rhombohedral LuScB₂O₆ [R3̄] by r2SCAN0 → calculated widest band gap in the vicinity of the Fermi level 7.808 eV, calculated E_LUMO − E_HOMO 7.808 eV
triclinic Cd₅SSeTe₃ [P1] by hybrid DFT (HSE06) → calculated widest band gap in the vicinity of the Fermi level 1.184 eV, calculated E_LUMO − E_HOMO 1.184 eV
tetragonal BaO [P4₂/mnm], Y substituting for Ba, 1 in 16 by DFT (r2SCAN) → calculated widest band gap in the vicinity of the Fermi level 1.931 eV, calculated E_LUMO − E_HOMO 0.000 eV; vs experimental value: undoped BaO (NaCl structure, Fm-3m): band gap 3.98 eV (2 K, direct, at X)
triclinic Cs₂Hg₃Sn₂S₈ [P1̄], Bi substituting for Hg (3-fold site), 1 in 6 by hybrid DFT (HSE06) → calculated widest band gap in the vicinity of the Fermi level 1.893 eV, calculated E_LUMO − E_HOMO 0.000 eV
K2HZnSbS4 [P-1], Sr substituting for K (9-fold site), 1 in 8 by r2SCAN+D4 (remark: doubtful: a missing or small moment may come from starting with too little spin, or none) → calculated widest band gap in the vicinity of the Fermi level 2.024 eV, calculated E_LUMO − E_HOMO 0.000 eV
monoclinic MgY₂ZrO₆ [P2₁/c] by DD-RSH-CAM → calculated widest band gap in the vicinity of the Fermi level 7.600 eV, calculated E_LUMO − E_HOMO 7.600 eV
tetragonal Ga₇P₂As₅ [I4̄m2] by hybrid DFT (HSE06) → calculated widest band gap in the vicinity of the Fermi level 1.720 eV, calculated E_LUMO − E_HOMO 1.720 eV
β-Al2TiO5 [Cmcm], B substituting for Al, 1 in 12 by hybrid DFT (HSE06) → calculated widest band gap in the vicinity of the Fermi level 4.749 eV, calculated E_LUMO − E_HOMO 4.749 eV
monoclinic ordered Cd₀.₅Zn₀.₅O [P2], Al substituting for Zn (site 2 of 2), 1 in 6 by hybrid DFT (HSE06) → calculated widest band gap in the vicinity of the Fermi level 1.296 eV, calculated E_LUMO − E_HOMO 0.000 eV
cubic BaSnO₃ [Pm3̄m], Cs substituting for Ba, 1 in 8 by DFT (r2SCAN) → calculated widest band gap in the vicinity of the Fermi level 1.487 eV, calculated E_LUMO − E_HOMO 0.000 eV; vs experimental value: undoped BaSnO3 (cubic perovskite, Pm-3m): band gap 2.97 eV (single crystal, 300 K, STEM-EELS)
monoclinic MgHg₃ZnTe₅ [Cm], Se substituting for Te (site 3 of 5), 1 in 15 by hybrid DFT (HSE06) → calculated widest band gap in the vicinity of the Fermi level 0.540 eV, calculated E_LUMO − E_HOMO 0.540 eV
BeCdHgS3 [P3m1] by vdW-DF3-opt2 → calculated widest band gap in the vicinity of the Fermi level 0.711 eV, calculated E_LUMO − E_HOMO 0.711 eV
hexagonal Ba₄Ta₂O₉ [P6₃/m] by GW (G0W0@r2SCAN) → calculated widest band gap in the vicinity of the Fermi level 5.601 eV, calculated E_LUMO − E_HOMO 5.601 eV
rhombohedral BaOsF₆ [R3̄m], Pb substituting for Ba, 1 in 4 by hybrid DFT (HSE06) (remark: doubtful) → calculated widest band gap in the vicinity of the Fermi level 2.168 eV
LiGaO2 [I-42d] by hybrid DFT (HSE06) → calculated widest band gap in the vicinity of the Fermi level 5.078 eV, calculated E_LUMO − E_HOMO 5.078 eV; vs experimental value: LiGaO2 (Pna21): optical gap 5.6 eV (at an unstated temperature, on a sample made by ion exchange)
tetragonal FeAlO₄ [I4₁md], neutral Fe-on-Al antisite defect, 36-atom cell by hybrid DFT (HSE06) (remark: not the ground state) → calculated widest band gap in the vicinity of the Fermi level 0.528 eV, calculated E_LUMO − E_HOMO 0.528 eV, total magnetic moment per cell 19 μB, largest on-site spin moment 2.680 μB
tetragonal Na₄BeAlSi₄O₁₂Cl [I4̄], neutral Si self-interstitial, 46-atom cell by hybrid DFT (HSE06) → calculated widest band gap in the vicinity of the Fermi level 2.847 eV, calculated E_LUMO − E_HOMO 2.538 eV, total magnetic moment per cell 2 μB, largest on-site spin moment 0.560 μB
tetragonal Ba₂CuWO₆ [I4/mmm], neutral O-site vacancy (5-fold site), 30-atom cell by hybrid DFT (HSE06) → calculated widest band gap in the vicinity of the Fermi level 0.441 eV, calculated E_LUMO − E_HOMO 0.000 eV, total magnetic moment per cell 1 μB, largest on-site spin moment 0.369 μB
orthorhombic Cd₂ZnS₃ [Pmn2₁], neutral Cd-site vacancy (site 2 of 2), 24-atom cell by hybrid DFT (HSE06) (remark: doubtful: the moment doesn't fit the electron count, so bands are partly filled on this k-mesh) → calculated widest band gap in the vicinity of the Fermi level 1.562 eV, calculated E_LUMO − E_HOMO 0.000 eV, total magnetic moment per cell 1 μB, largest on-site spin moment 0.257 μB
cubic La₂Sn₂O₇ [Fd3̄m], Cr substituting for Sn, 1 in 8 by DFT (r2SCAN) (remark: doubtful) → calculated widest band gap in the vicinity of the Fermi level 1.306 eV; vs experimental value: undoped La2Sn2O7 (pyrochlore, Fd-3m): band gap 4.3 eV
K2HSBr [P21/m], Ba substituting for K (7-fold site), 1 in 12 by hybrid DFT (HSE06) → calculated widest band gap in the vicinity of the Fermi level 4.391 eV, calculated E_LUMO − E_HOMO 0.000 eV
chalcopyrite CuBS₂, Zn substituting for Cu, 6.25% Zn by r2SCAN+D4 → calculated widest band gap in the vicinity of the Fermi level 1.877 eV, calculated E_LUMO − E_HOMO 0.000 eV; vs experimental value: undoped CuBS2 (I-42d): band gap 3.61 eV (powder, UV-Vis diffuse reflectance)
Mg3Cd2HgTe6 [Cm], neutral Cd vacancy (site 1 of 2), 36-atom cell by hybrid DFT (HSE06) → calculated widest band gap in the vicinity of the Fermi level 1.740 eV, calculated E_LUMO − E_HOMO 0.000 eV
NiWO4 [C2/m], Ga substituting for Ni (site 2 of 2), 1 in 4 by CAM-B3LYP → calculated widest band gap in the vicinity of the Fermi level 4.559 eV, calculated E_LUMO − E_HOMO 0.000 eV, total magnetic moment per cell 5 μB, largest on-site spin moment 1.736 μB; vs experimental value: undoped NiWO4 (monoclinic wolframite, P2/c): band gap 3.0 eV (powder, 300 K, optical absorption)